DFT results

rVV10 run on C5H6N2O5 (No. 2), +1.2% biaxial strain in the (001) plane finished: atomic volume = 9.2 Å3/atom; vs experiment: unstrained C5H6N2O5 (P-1): volume 9.51 Å³/atom (298 K, diffraction)